Task: estimate the DFT-PBEsol result for tetragonal Mn3CuAs2 [P4mm] (uniaxial strain ∥ [110]: +2.4%).
Answer: volume 13.4 Å3/atom

Task: estimate the DFT-r2SCAN result for monoclinic ordered Hf0.25Ti0.75Si [Pm] (+1% biaxial strain parallel to (001)).
Answer: volume 15.5 Å3/atom

Q: What does DFT-PBE give for tetragonal Hf5SiN8 [I-4] (under 8 GPa)?
A: The volume is 12.3 Å3/atom.

Q: What does DFT-PBE give for α-PbO2-type SnO2?
A: The volume is 12.2 Å3/atom.
Experimentally, SnO2 (P42/mnm) has a volume of 11.92 Å³/atom (diffraction).